First-principles data

crystal; space group; case; theory; remark; average volume per atom [Å3/atom]; expt.
HfCr2In; P4/mmm, #123; -; PET-OMat-S (machine-learned potential); not the ground state; 16.9; -
MgIn5O8; F-43m; -; GGA-PBEsol; -; 13.5; -
MgZnGe; P63/mmc; -; GGA-PBEsol; -; 18.3; -
Na2InNiF8; P2/m; -; rev-vdW-DF2; -; 13.4; -
Ta2Cr; I4/mmm, #139; uniaxially strained by +1% along [110]; r²SCAN; -; 15.8; -
NbNi2; Fd-3m, #227; biaxially strained by -0.8% in the (001) plane; GGA-PBEsol; -; 12.4; -
BaCa2GaO4F; I4/mcm, #140; -; SevenNet-0 (machine-learned potential); -; 14.2; -
Sc2Rh4TlAl; P4/mmm, #123; -; r²SCAN; -; 15.8; -
Sr2Au10AlGa; P-4m2, #115; -; GGA-PBEsol; -; 19.2; -
Co3Si; P6_3/mmc, #194; uniaxially strained by +2% along [0001]; BEEF-vdW; -; 10.6; -
UAu2Si2; I4/mmm, #139; -; HSE; -; 18.8; -
B2 RhGa; Pm-3m; -; LDA; -; 13.2; volume 13.55 Å³/atom (diffraction)
SnSe; P21/m; -2% uniaxial strain along [100]; r2SCAN+rVV10; -; 26.6; unstrained SnSe (Fm-3m): volume 27.27 Å³/atom (diffraction)
U3Os2NiAl3; P-62m; -; r²SCAN; doubtful; 18.3; -
Sr4Ru2CoNiSi4; P1, #1; -; r²SCAN; -; 24.2; -
FeSi-type RuSi; P2_13, #198; biaxially strained by +1.5% in the (111) plane; GGA-PBEsol; -; 13.2; -